Ti2Ni3Cu3 (space group R32) by EAM (force field) → mean atomic volume 13.2 Å³ per atom
Ta2P (space group I4/mcm) by PET-MAD-S 1.6 (machine-learned potential) → mean atomic volume 15.3 Å³ per atom
GeSe3 (space group P21/m), +0.8% equibiaxial strain in (001) by r2SCAN+rVV10 → mean atomic volume 24.9 Å³ per atom
Rh2MnIn (space group P4/mmm), spins parallel by optPBE-vdW → mean atomic volume 15.6 Å³ per atom
Fr9Bi2Sb (space group Immm), -0.75% equibiaxial strain in (010) by DFT-PBEsol → mean atomic volume 50.7 Å³ per atom
In2Al2NAs3 (space group Pmm2), uniaxial strain ∥ [001]: -2% by DFT-PBEsol → mean atomic volume 21.4 Å³ per atom
HgGa4As4S (space group R3m), +2.4% equibiaxial strain in (10-10) by DFT-r2SCAN → mean atomic volume 24.1 Å³ per atom
PdNi2 (space group C2/m) by DFT-PBEsol → mean atomic volume 11.9 Å³ per atom
FeV2Si2 (space group P4/mbm) by SevenNet-0 (machine-learned potential) (remark: doubtful: it relaxed to a cell whose proportions differ from the given one's by over 8%) → mean atomic volume 12.6 Å³ per atom
Hf5Ir (space group C2/m) by HISS → mean atomic volume 20.9 Å³ per atom
Ga5Al3Se5S3 (space group P3m1), under 6 GPa by rev-vdW-DF2 → mean atomic volume 20.9 Å³ per atom
BaYMn4P4 (space group P4/mmm), under 6 GPa by DFT-HSE06 (remark: doubtful) → mean atomic volume 17.9 Å³ per atom
AlBN2 (space group P-4m2), -3% equibiaxial strain in (110) by DFT-PBEsol → mean atomic volume 7.7 Å³ per atom
MgAlGaHfO6 (space group R3) by DFT-r2SCAN → mean atomic volume 10.1 Å³ per atom
Ga6NP5 (space group P3m1), +0.5% equibiaxial strain in (0001) by DFT-PBEsol → mean atomic volume 18.7 Å³ per atom
CS2 (space group P42/mnm), +0.75% biaxial strain in the (001) plane by r2SCAN+D3(BJ) → mean atomic volume 27.1 Å³ per atom
WNi4 (space group I4/m), +3% equibiaxial strain in (110) by PET-OMAD-S (machine-learned potential) → mean atomic volume 11.6 Å³ per atom; vs expt.: unstrained WNi4 (I4/m): volume 11.67 Å³/atom (diffraction)
wolframite-type InTaO4, +1% equibiaxial strain in (001) by DFT-r2SCAN → mean atomic volume 12.3 Å³ per atom; vs expt.: unstrained InTaO4 (P2/c): volume 11.98 Å³/atom (diffraction)
BiTe (space group Fm-3m) by MACE-MPA-0 (machine-learned potential) → mean atomic volume 34.4 Å³ per atom; vs expt.: volume 33.85 Å³/atom (diffraction)
TiSe (space group P-6m2) by PET-OMat-S (machine-learned potential) → mean atomic volume 17.3 Å³ per atom; vs expt.: TiSe (P63/mmc): volume 17.06 Å³/atom (diffraction)
NaAgI6 (space group P-1) by PET-OMAD-S (machine-learned potential) → mean atomic volume 40.9 Å³ per atom
beta-GaSe (space group P63/mmc), +1% uniaxial strain along [11-20] by rev-vdW-DF2 → mean atomic volume 25.2 Å³ per atom; vs expt.: unstrained GaSe (P63/mmc): volume 24.24 Å³/atom (diffraction)
BaMg4GeSi2 (space group P4/mmm) by DFT (LDA) → mean atomic volume 21.9 Å³ per atom
MgLi2SiTe4 (space group I-42m) by PET-OMat-S+D3(BJ) (machine-learned potential) → mean atomic volume 29.0 Å³ per atom
Pb2Mg2SSe3 (space group P4mm) by BEEF-vdW → mean atomic volume 25.8 Å³ per atom
antiperovskite Ca3SnO (space group Pm-3m), +1.5% equibiaxial strain in (110) by DFT-r2SCAN → mean atomic volume 23.0 Å³ per atom; vs expt.: unstrained Ca3SnO (Pm-3m): volume 22.59 Å³/atom (diffraction)
Sc6SnGeSe4 (space group C2/m) by DFT-PBEsol → mean atomic volume 20.6 Å³ per atom
Pb2AlNbO6 (space group Fm-3m) by optB88-vdW → mean atomic volume 12.4 Å³ per atom
MgZnSn2O6 (space group R3) by MACE-MPA-0 (machine-learned potential) → mean atomic volume 11.6 Å³ per atom
NiAl3 (space group Pmmm) by PET-OMAD-S (machine-learned potential) → mean atomic volume 13.8 Å³ per atom
Ge4S3Te (space group C2/m) by DFT-r2SCAN → mean atomic volume 21.5 Å³ per atom
Hf6CuTeSe (space group P-6) by DFT-r2SCAN → mean atomic volume 19.8 Å³ per atom